Computed values

* ordered Zn0.25Hg0.75S (Cm): Stillinger-Weber (force field) (remark: without LO-TO splitting) highest-frequency Γ mode without LO–TO splitting 417 cm-1
* FeCoB2 (Amm2): PET-OMat-S (machine-learned potential) (remark: without LO-TO splitting) highest-frequency Γ mode without LO–TO splitting 697 cm-1
* cubic BaTiO3 (Pm-3m): PBE (remark: without LO-TO splitting) highest-frequency Γ mode without LO–TO splitting 452 cm-1; vs experimental value: BaTiO3 (P4mm): highest zone-centre phonon = 515 cm⁻¹ (single crystal, Raman)
* ordered CdS0.5Se0.5 (P-4m2), +4.5% isotropic strain within the (001) plane: PBEsol (remark: without LO-TO splitting) highest-frequency Γ mode without LO–TO splitting 248 cm-1
* FePtPd2 (Fm-3m): MACE-MPA-0 (machine-learned potential) (remark: without LO-TO splitting) highest-frequency Γ mode without LO–TO splitting 166 cm-1
* ordered InTe0.5Se0.5 (R3m): LDA (remark: without LO-TO splitting) highest-frequency Γ mode without LO–TO splitting 214 cm-1
* GeBi2SeTe3 (Imm2): SevenNet-0 (machine-learned potential) (remark: without LO-TO splitting) highest-frequency Γ mode without LO–TO splitting 181 cm-1
* LiBeSb (P63/mmc): PET-MAD-S 1.6 (machine-learned potential) (remark: without LO-TO splitting) highest-frequency Γ mode without LO–TO splitting 537 cm-1
* Na2Mg2CTe (Pmm2): PET-OMat-S (machine-learned potential) (remark: without LO-TO splitting) highest-frequency Γ mode without LO–TO splitting 582 cm-1
* RbZnF3 (Pm-3m), on the lattice of RbCdF3: r2SCAN (remark: without LO-TO splitting) highest-frequency Γ mode without LO–TO splitting 236 cm-1
* TaNi2 (I4/mmm), +1.5% isotropic strain within the (100) plane: PBE (remark: without LO-TO splitting) highest-frequency Γ mode without LO–TO splitting 235 cm-1
* AgInPCl (P3m1): PET-OMAD-S+D3(BJ) (machine-learned potential) (remark: without LO-TO splitting) highest-frequency Γ mode without LO–TO splitting 347 cm-1